DFT results

Compound, Space group, System, Functional, Remark, Volume [Å³/atom], observed
HfZrNO, R3m, -, PBEsol, -, 12, -
MgZnSc4Se8, F-43m, -3% biaxial strain in the (001) plane, MACE-MPA-0 (machine-learned potential), -, 24, -
InBSb2, P3m1, -, PET-MAD-S 1.6 (machine-learned potential), -, 26, -
hcp elemental ruthenium, -, -, PBE, -, 14, volume = 13.55 Å³/atom (diffraction)
ordered Ni2Ge0.25Si0.75, Imm2, -, r2SCAN+rVV10, -, 11, -
Mo3Ga, Cmmm, -, PET-OMat-S (machine-learned potential), -, 16, "Mo3Ga (Pm-3n): volume = 15.05 Å³/atom (35 K, diffraction)"
ordered Ga0.2Al0.8P0.8As0.2, R3m, at 8 GPa, PBEsol, -, 19, -
NaBiSeTe, R3m, -, PET-MAD-S 1.6 (machine-learned potential), -, 30, -
ordered In0.625Al0.375N, P3m1, -, PET-MAD-S 1.6 (machine-learned potential), -, 14, -
LuTaO4 (lutetium orthotantalate), P21, -, SCAN, -, 12, LuTaO4 (P2/c): volume = 11.92 Å³/atom (diffraction)
ordered ReSe0.5Te1.5, P3m1, -, rev-vdW-DF2, -, 24, -
L12 Ni3Mn, -, -, PBEsol, -, 11, volume = 11.60 Å³/atom (diffraction)
LaBiAl2O6, R3, -, PBE, -, 11, -
LaYAl2O6, P4/mmm, -, PBEsol, -, 10, -
PtAgCuAl, Pmmm, -, PBEsol, -, 14, -
CdSn3O4, P4mm, -, rev-vdW-DF2, -, 18, -
ordered In0.5GaAl0.5O3, Cm, +2% biaxial strain in the (010) plane, PBE, -, 12, -
Sc2GaAlO6, P-6m2, -1.2% biaxial strain in the (0001) plane, r2SCAN, -, 11, -
VOSe, Cmmm, -1.2% uniaxial strain along [100], PBEsol, -, 14, -
ordered InSe0.5S0.5, R3m, -, PBEsol+D3(BJ), -, 27, -
Mo2Se3Te, P-3m1, -, SevenNet-0+D3(BJ) (machine-learned potential), -, 21, -
HgZnS2, P3m1, -2% uniaxial strain along [11-20], PET-OMat-S+D3(BJ) (machine-learned potential), -, 22, -
ZrV4N5, Immm, -, PET-OMAD-S (machine-learned potential), -, 9, -
HfNb2CN2, Immm, -, PBEsol, -, 11, -
fluorite-type CoSi2, Fm-3m, -, GFN1-xTB (tight binding), -, 14, volume = 12.87 Å³/atom (diffraction)
ordered TiSi0.5Ge0.5, P-6m2, -, PBEsol, -, 17, -
TaCu2, Fd-3m, -, PBE, -, 14, -
La2Si2O7 (lanthanum pyrosilicate), P21/m, +1.5% biaxial strain in the (001) plane, r2SCAN+D3(BJ)-ATM, -, 15, unstrained La2Si2O7 (P-1): volume = 13.17 Å³/atom (diffraction)
gamma-molybdenum monocarbide, P-6m2, +1% uniaxial strain along [0001], LDA, -, 10, -
Pb2SnMg2S5, R3m, -, LDA, -, 22, -
ZrSSe, P3m1, +2.4% uniaxial strain along [11-20], optB88-vdW, -, 25, -
Fe3CoPt8, P2/m, -, EAM (force field), not the ground state, 14, -